First-principles data

monoclinic Bi4 Ni3 Pd1 Zr3 (Pm, #6) was studied in PET-OMat-S (machine-learned potential), where its cell volume per atom equals 21.5 Å3/atom.
monoclinic C4HClN2S2 (P2_1/c, #14) (at 0.5 GPa) was studied in rVV10, where its cell volume per atom equals 15.4 Å3/atom. Measurements on C4HClN2S2 (P21/c) at ambient pressure find a volume of 16.40 Å³/atom (100 K, diffraction).
Within HSE06, monoclinic Ag1 Ga1 Hg2 S2 Se2 (Cm, #8) is found to have a cell volume per atom of 25.7 Å3/atom.
tetragonal Cu1 In1 Mg5 (P4/mmm, #123) was studied in HSE06, where its cell volume per atom equals 21.2 Å3/atom.
Within GGA-PBEsol, TiNbCo2Si4 (P-4m2) is found to have a cell volume per atom of 12.8 Å3/atom.
Within GGA-PBEsol, cubic Bi2 Hg1 Sn1 (Fm-3m, #225) is found to have a cell volume per atom of 27.6 Å3/atom.
Within B1WC, tetragonal O5 Sr4 Zn1 (I4/m, #87) is found to have a cell volume per atom of 15.3 Å3/atom.
RhCu4Ag4 (I4/mmm) was studied in PET-OMat-S (machine-learned potential), where its cell volume per atom equals 14.8 Å3/atom.
MgIr2Sn2 (Pmmn) was studied in PET-MAD-S 1.6 (machine-learned potential), where its cell volume per atom equals 18.8 Å3/atom.
Within r²SCAN, Ni2Mn (P-3m1) (remark: not the ground state; doubtful) is found to have a cell volume per atom of 11.7 Å3/atom.
Within revTPSS, tetragonal Al4 Fe1 Ga2 Sc2 (I4/mmm, #139) is found to have a cell volume per atom of 16.9 Å3/atom.
Within GGA-PBEsol, trigonal Nb1 Pt4 Ta1 (P-3m1, #164) is found to have a cell volume per atom of 16.2 Å3/atom.
orthorhombic Au1 In1 Pd4 (Cmmm, #65) was studied in r2SCAN+rVV10, where its cell volume per atom equals 15.8 Å3/atom.
tetragonal Cr1 F6 Pb1 (I4/m, #87) was studied in MACE-MPA-0 (machine-learned potential) (remark: doubtful), where its cell volume per atom equals 20.7 Å3/atom.
Within r²SCAN, trigonal Bi2 P1 Y3 (P-3m1, #164) is found to have a cell volume per atom of 28.4 Å3/atom.
Within r²SCAN, La2ZnIrO6 (P21/c) is found to have a cell volume per atom of 12.7 Å3/atom.
Within r²SCAN, orthorhombic Fe8 Ge3 Si1 Zr2 (Amm2, #38) (no spin) is found to have a cell volume per atom of 12.8 Å3/atom.
K3Rb3H4Cl2 (C2) was studied in r²SCAN, where its cell volume per atom equals 28.4 Å3/atom.
Within r²SCAN, monoclinic Ge1 Ni1 Si1 Zr2 (C2/m, #12) (+2.4% biaxial strain in the (001) plane) is found to have a cell volume per atom of 16.8 Å3/atom.
Within r²SCAN, tetragonal Ni4 Ti3 (I4/mmm, #139) is found to have a cell volume per atom of 12.9 Å3/atom. Measurements on Ni4 Ti3 (R-3) find a volume of 13.23 Å³/atom (diffraction).
Within rev-vdW-DF2, monoclinic Ga1 Sb1 Se1 (Cm, #8) is found to have a cell volume per atom of 29.6 Å3/atom.
Within GGA-PBEsol, monoclinic Al2 Ga1 In5 N2 P6 (Cm, #8) is found to have a cell volume per atom of 20.8 Å3/atom.
Within r2SCAN+D3(BJ), C28H15N5 (P-1) (at 1.5 GPa) is found to have a cell volume per atom of 9.2 Å3/atom. In experiments on C28H15N5 (P-1) at ambient pressure, the volume is 10.91 Å³/atom (293 K, diffraction).
Mg2TiO4 (Imma) (at 8 GPa) was studied in rigid-ion Morse (force field), where its cell volume per atom equals 10.4 Å3/atom.